Q: What does DFT-HSE06 give for LuCuO2 (lutetium copper oxide) (R-3m, No. 166) (+2% (10-10) biaxial strain)?
A: The calculated band gap is 3.63 eV.

Task: estimate the PET-MAD-S 1.6 (machine-learned potential) result for intermetallic WPdPt (Cmcm, No. 63) ((100) biaxial strain, ε∥ = +3.6%, ε⊥ = 0).
Answer: energy relative to the unstrained cell 67.50 meV/atom and mean in-plane stress, positive in tension 18.31 GPa

Task: estimate the DFT-HSE06 result for Rb2MnSnS4 (I-42m).
Answer: calculated band gap 3.06 eV

Q: What does DFT-r2SCAN give for ScHfIrCu (F-43m)?
A: The resistivity at 300 K is 36.9 μΩ cm.

Measurements on Sb2Te3 (phase not stated) find a band gap of 0.3 eV (approximate value, p-type).
Q: What does HISS give for Sb2Te3 (Cm, No. 8)?
A: The calculated band gap is 0.39 eV.

Task: estimate the PET-OMat-S (machine-learned potential) result for intermetallic W2Co3Al (Cmmm, No. 65).
Answer: lowest optical phonon at the zone centre (negative if imaginary) 39.94 cm⁻¹

Task: estimate the DFT-r2SCAN result for Nb2TaMo (Pmmm).
Answer: density 11.09 g/cm³, mean distance to the nearest neighbour 2.788 Å, lattice constant a 3.269 Å, lattice constant b 4.517 Å, lattice constant c 4.693 Å and mean distance from the Ta site to its 8 nearest neighbours 2.824 Å

Q: What does r²SCAN+D3(BJ) give for TiSn3SSe7 (P3m1)?
A: The electron effective mass is 0.75 m_e.

Q: What does DFT-r2SCAN give for BaPb3Te4 (barium lead telluride) (Cmmm, No. 65)?
A: The lowest optical phonon at the zone centre (negative if imaginary) is -35.18 cm⁻¹, the mean electronic relative permittivity is 14.34 and the long-wavelength refractive index (mean over directions) is 3.787.

Task: estimate the DFT-HSE06 result for WSi (P213) (on the lattice of CrSi).
Answer: density of states within about 0.2 eV of the Fermi level 0.347 states/eV per atom

Experimentally, unstrained CuBS2 (I-42d) has a = 5.044, c = 8.947 Å (powder X-ray diffraction).
Task: estimate the DFT-PBEsol result for CuBS2 (I-42d, No. 122) (uniaxial [001] strain of +4.5%).
Answer: lattice constant a 4.877 Å, lattice constant c 9.417 Å, density 4.107 g/cm³, mean distance to the nearest neighbour 2.026 Å, shortest distance from B to its first shell of neighbours 1.955 Å and longest distance from B to its first shell of neighbours 1.955 Å

Task: estimate the r²SCAN+rVV10 result for NaTlS (sodium thallium sulfide) (P4/nmm, No. 129).
Answer: density 5.810 g/cm³, mean distance to the nearest neighbour 2.803 Å, lattice constant a 4.681 Å, lattice constant c 6.767 Å and mean distance from the Na site to its 8 nearest neighbours 3.055 Å